First-principles data

formula, space group, case, observed, theory, remark, V/N [Å³/atom]
KCP, "Cc, monoclinic", -, -, DFT-LDA, -, 25
In3AlP3Sb, "Cm, monoclinic", -, -, SevenNet-l3i5 (machine-learned potential), -, 27
Ba2HFI2, P-4m2, +0.8% uniaxial strain along [110], -, optPBE-vdW, -, 30
HfTiCu, "I4mm, tetragonal", +3% uniaxial deformation along [100], -, WC, -, 17
Rh2AgGe, P4/mmm, -, -, GGA-PBEsol, -, 14
Sn3SiGe4, "Cm, monoclinic", +1.5% uniaxial deformation along [001], -, r²SCAN, -, 27
pyrite-type lead dioxide, "Pa-3, cubic", -, PbO2 (P42/mnm): volume 13.88 Å³/atom (diffraction), MS1, -, 13
Co3CuAl2, "P4mm, tetragonal", -1.5% isotropic strain within the (001) plane, -, HSE, -, 13
LiBC (lithium borocarbide), "P-6m2, hexagonal", -, -, GGA-PBEsol, -, 8
SiO2, P6322, +2.4% uniaxial strain along [0001], unstrained SiO2 (P3221): volume 12.55 Å³/atom (diffraction), PET-OMAD-S (machine-learned potential), -, 16
AcCuOTe, "P4/nmm, tetragonal", -1% isotropic strain within the (001) plane, -, MACE-MPA-0 (machine-learned potential), -, 22
SrMgAu2In2, "P-3m1, trigonal", -, -, GGA-PBEsol, -, 24
RuCu2, P-3m1, -, -, PET-MAD-S 1.6 (machine-learned potential), -, 12
Ti2IrRh, "Fm-3m, cubic", -, -, PET-OMat-S (machine-learned potential), -, 15
HfNBr (hafnium nitride bromide), "Pmmn, orthorhombic", -, volume 21.12 Å³/atom (diffraction), r2SCAN+D3(BJ), -, 21
Na5H4F, "C2/m, monoclinic", -, -, r²SCAN, -, 13
Ag2O3 (silver(III) oxide), "Fdd2, orthorhombic", +3% uniaxial deformation along [001], unstrained Ag2O3 (Fdd2): volume 12.36 Å³/atom (diffraction), HSE, -, 13
Cr4Ru, "I4/m, tetragonal", -2% isotropic strain within the (001) plane, -, MS-PBEl, -, 11
Li2GeSSe2, Imm2, -, -, r²SCAN, -, 22
Cu2B2S3Se, "C2, monoclinic", -2% isotropic strain within the (001) plane, -, PET-OMat-S (machine-learned potential), -, 15
Be2SnSiAs4, "I-4, tetragonal", -0.8% isotropic strain within the (110) plane, -, GGA-PBEsol, -, 20
fcc gold, -, -0.75% uniaxial deformation along [111], unstrained Au (Fm-3m): volume 16.96 Å³/atom (diffraction), optB86b-vdW, "doubtful: the k-mesh, or the interpolation on it, may be too coarse", 17
CsPb2F5, "I4/mmm, tetragonal", -, -, WC, -, 19
Zr2CuSb3, "P-4m2, tetragonal", -, volume 22.51 Å³/atom (diffraction), PET-MAD-S 1.6 (machine-learned potential), -, 22
Hg2Mg4SeTe5, "P3m1, trigonal", -, -, GGA-PBEsol, -, 33
Nb3VSe10, "P1, triclinic", -, -, GGA-PBEsol, -, 22
TiPtSi, P63mc, -, -, r²SCAN, -, 15
Sn2SiS2Se4, "P3m1, trigonal", at 1 GPa, -, PET-OMat-S+D3(BJ) (machine-learned potential), -, 22
AsGa2Al2N5, "R3m, rhombohedral", -, -, GGA-PBEsol, -, 12
ZrHf3C4, "Cmmm, orthorhombic", -, -, MACE-MPA-0 (machine-learned potential), -, 13
rock-salt ZnO, Fm-3m, +0.75% uniaxial strain along [001], unstrained ZnO (P63mc): volume 11.80 Å³/atom (diffraction), SCAN+rVV10, -, 10
RbScO2, "P63/mmc, hexagonal", -1% uniaxial deformation along [1-100], unstrained RbScO2 (P63/mmc): volume 14.63 Å³/atom (diffraction), HSE, -, 15